DFT results

Q: What does DFT-PBEsol give for GaAl₄P₅ (space group Imm2) (at 1 GPa)?
A: The volume per atom is 20 Å³ per atom.

Q: What does DFT-r2SCAN give for SnSi₄Ge₅ (space group Imm2)?
A: The volume per atom is 23 Å³ per atom.

Q: What does DFT-PBEsol give for CuInSe₂ (space group Fdd2)?
A: The volume per atom is 25 Å³ per atom.
Experimentally, CuInSe2 (I-42d) has a volume of 24.26 Å³/atom (diffraction).

Task: estimate the DFT-PBEsol result for Sb₂SeTe₂ (space group C2/m) (biaxially strained by +1.5% in the (001) plane).
Answer: volume per atom 30 Å³ per atom
Measurements on unstrained Sb2SeTe2 (R-3m) find a volume of 30.32 Å³/atom (302 K, diffraction).

Task: estimate the GFN1-xTB (tight binding) result for W₂S₃Se (space group P3̄m1) (remark: doubtful: it relaxed to a cell whose proportions differ from the given one's by over 8%).
Answer: volume per atom 17 Å³ per atom

Task: estimate the DFT-r2SCAN result for ceria (CeO₂) (space group Fm3̄m).
Answer: volume per atom 13 Å³ per atom
When CeO2 (Fm-3m) is measured, the volume is 13.18 Å³/atom (298 K, diffraction).

Q: What does MACE-MPA-0 (machine-learned potential) give for ScB₃O₆ (space group C2)?
A: The volume per atom is 12 Å³ per atom.

Task: estimate the DFT-PBE result for Ni₅AgIn₆ (space group Pmmm).
Answer: volume per atom 19 Å³ per atom